First-principles data

Calculations on molybdenum mononitride [P6_3/mmc, no. 194] (-1.6% (0001) biaxial strain) with DFT (PBEsol) yield a lattice constant a of 2.787 Å, a lattice constant c of 11.40 Å, a density of 9.523 g/cm³, a mean distance to the nearest neighbour of 2.134 Å, a shortest distance from N to its first shell of neighbours of 2.119 Å and a longest distance from N to its first shell of neighbours of 2.180 Å. In experiments on unstrained MoN (hexagonal), the density is 9.2 g/cm³ (298 K).

With DFT (PBEsol), we obtain for a nanosheet of diphosphorus triselenide a lattice constant a of 4.241 Å, a lattice constant b of 11.43 Å, a mean distance to the nearest neighbour of 2.287 Å, a height between the outermost atoms of 2.773 Å, a shortest distance from P to its first shell of neighbours of 2.279 Å and a longest distance from P to its first shell of neighbours of 2.318 Å.

With DFT (PBEsol), we obtain for CsCl-type MoTa a lattice constant a of 3.197 Å, a density of 14.07 g/cm³, a mean distance to the nearest neighbour of 2.769 Å, a shortest distance from Mo to its first shell of neighbours of 2.769 Å and a longest distance from Mo to its first shell of neighbours of 2.769 Å.

Calculations on ordered CdSe0.5Te0.5 [P3m1, no. 156] (at 4 GPa) with DFT (LDA) yield a lattice constant a of 4.295 Å, a lattice constant c of 7.062 Å, a density of 6.349 g/cm³, a mean distance to the nearest neighbour of 2.597 Å, a shortest distance from Te to its first shell of neighbours of 2.691 Å and a longest distance from Te to its first shell of neighbours of 2.721 Å.

With DFT (PBEsol), we obtain for GeSiN2O [Cm, no. 8] (+1% (001) biaxial strain) a lattice constant a of 5.693 Å, a lattice constant b of 9.202 Å, a lattice constant c of 4.980 Å, a density of 3.685 g/cm³, a mean distance to the nearest neighbour of 1.717 Å and a shortest distance from N to its first shell of neighbours of 1.720 Å.

Calculations on In3PAs2 [I-4m2] (-1.5% biaxial strain in the (001) plane) with DFT (PBEsol) yield a lattice constant a of 4.198 Å, a lattice constant c of 18.32 Å, a density of 5.403 g/cm³, a mean distance to the nearest neighbour of 2.586 Å, a shortest distance from As to its first shell of neighbours of 2.616 Å and a longest distance from As to its first shell of neighbours of 2.616 Å.

With DFT (PBE), we obtain for rock-salt niobium nitride a lattice constant a of 4.423 Å, a density of 8.209 g/cm³, a mean distance to the nearest neighbour of 2.211 Å, a shortest distance from N to its first shell of neighbours of 2.211 Å and a longest distance from N to its first shell of neighbours of 2.211 Å. Measurements on it find a = 4.41 Å (NaCl type (B1)) and a density of 8.3 g/cm³ (δ, cubic).

Calculations on W2FeCuO8 [C2/c, no. 15] with PBE+U yield a lattice constant a of 9.506 Å, a lattice constant b of 11.63 Å, a lattice constant c of 5.051 Å and a β of the conventional cell of 92.50 °.

Calculations on AlScYN3 [Imm2, no. 44] with DFT (r2SCAN) yield a lattice constant a of 3.152 Å, a lattice constant b of 4.659 Å, a lattice constant c of 9.499 Å, a density of 4.830 g/cm³, a mean distance to the nearest neighbour of 2.157 Å and a shortest distance from Sc to its first shell of neighbours of 2.151 Å.

With DFT (PBE), we obtain for rhombohedral bismuth ferrite (at 6 GPa) a lattice constant a of 5.566 Å, a lattice constant c of 13.59 Å, a density of 8.548 g/cm³, a mean distance to the nearest neighbour of 2.026 Å, a shortest distance from Fe to its first shell of neighbours of 1.953 Å and a longest distance from Fe to its first shell of neighbours of 2.105 Å. When BiFeO3 (R3c) at ambient pressure is measured, the density is 8.37 g/cm³. When BiFeO3 (rhombohedral R3c) at ambient pressure is measured, a = 5.58, c = 13.874 Å (powder, XRD Rietveld).

With PBE+U, we obtain for Sn3Gd3Ho2 [P6_3/mcm, no. 193] a lattice constant a of 9.043 Å and a lattice constant c of 6.569 Å.

Calculations on ZrHf2Se3Te3 [P3m1, no. 156] with PBE+D3(BJ) yield a lattice constant a of 3.800 Å, a lattice constant c of 19.12 Å, a density of 7.418 g/cm³, a mean distance to the nearest neighbour of 2.740 Å, a shortest distance from Te to its first shell of neighbours of 2.882 Å and a longest distance from Te to its first shell of neighbours of 2.902 Å.

With PBE+U, we obtain for Li3Fe2SnO6 [P-1] a lattice constant a of 3.079 Å, a lattice constant b of 6.130 Å and a lattice constant c of 6.729 Å.

With DFT (PBE), we obtain for α-GaAsO4 [P3121] a lattice constant a of 5.115 Å, a lattice constant c of 11.66 Å, a density of 3.936 g/cm³ and a mean distance to the nearest neighbour of 1.740 Å. Experimentally, it has a = 4.986, c = 11.375 Å (173 K, diffraction) and a density of 4.2 g/cm³ (hexagonal).

With DFT (r2SCAN), we obtain for PbAg2GeS4 [Ama2, no. 40] a lattice constant a of 10.17 Å, a lattice constant b of 10.38 Å, a lattice constant c of 6.900 Å, a density of 5.686 g/cm³ and a mean distance to the nearest neighbour of 2.373 Å.

Calculations on In4AlP5 [R3m] (-1% uniaxial strain along [0001]) with DFT (PBEsol) yield a lattice constant a of 4.108 Å, a lattice constant c of 49.73 Å, a density of 4.395 g/cm³, a mean distance to the nearest neighbour of 2.482 Å, a shortest distance from P to its first shell of neighbours of 2.349 Å and a longest distance from P to its first shell of neighbours of 2.547 Å.